Simulation summary

As measured, unstrained AgAlS2 (I-42d) has a band gap of 3.13 eV (single crystal, room-temperature gap). With B1WC, we obtain for chalcopyrite AgAlS₂ (biaxially strained by +2% in the (100) plane) a theoretical smallest direct gap of 2.980 eV.

With r2SCAN+rVV10, we obtain for PdS6Br2 (P-1) a largest S–ligand distance in the first coordination shell of 2.296 Å.

In experiments on AgGaSe2 (I-42d), the formation enthalpy is -239.4 kJ/mol (298 K, EMF). With DFT-HSE06, we obtain for AgGaSe₂ (P-4m2) (remark: doubtful: it includes the strain energy of another functional's geometry) a heat of formation of -0.55 eV/atom.

Calculations on Fe4Pd3Ni (I4/mmm) (-0.8% biaxial strain in the (001) plane) with DFT-r2SCAN yield a N(E) within ~0.2 eV of EF of 0.556 states/eV per atom, a spin polarization near EF of -54.40 % and a largest atomic spin magnetic moment of 3.065 μB.

Calculations on Pt₅Au (Cmmm) with LAK (remark: doubtful: it includes the strain energy of another functional's geometry) yield a heat of formation of 0.07 eV/atom.

With SevenNet-0 (machine-learned potential), we obtain for In3Al2AsSb4 (Imm2) a volume per atom of 32.4 Å3/atom.

With rVV10, we obtain for Si2H6Zn (P21/c) an effective mass of electrons of 0.55 m₀.

Calculations on NiAgCu₅ (R3m) (biaxially strained by +1% in the (0001) plane) with r2SCAN+rVV10 yield a N(E) within ~0.2 eV of EF of 0.426 states/eV per atom.